DFT results

We ran GGA-PBE on Hf2Si (space group R-3m) and found that its bulk modulus B0 is 107 GPa.

When delta-WN is calculated with GGA-PBE, the bulk modulus B0 is 375 GPa. In the lab, it shows a bulk modulus of 342 GPa (powder, hydrostatic volume compression).

We ran PET-OMat-S (machine-learned potential) on ordered AlP0.5As0.5 (space group No. 160) and found that its bulk modulus B0 is 74 GPa.

When AuCuInBi (space group No. 156) is calculated with PET-OMat-S (machine-learned potential), the bulk modulus B0 is 70 GPa.

When NaCl-type YSb is calculated with CHGNet 0.3.0 (machine-learned potential), the bulk modulus B0 is 53 GPa. Experimentally, it has a bulk modulus of 66 GPa (NaCl type).

When ordered InP0.5As0.5 (space group No. 31) is calculated with GGA-PBEsol, the bulk modulus B0 is 60 GPa.

When CoPt2Cu2 (space group No. 160) is calculated with EAM (force field), the bulk modulus B0 is 177 GPa.

We ran GFN1-xTB (tight binding) on In2Ga3AlN6 (space group No. 156) and found that its bulk modulus B0 is 91 GPa.